According to HSE, KTl3Cr2V2F12 (space group P-4m2) has a theoretical energy gap of 2.3 eV.

According to HSE, In4GeS4 (space group Pa-3) has an average volume per atom of 26 Å³/atom. As measured, it has a volume of 24.75 Å³/atom (diffraction).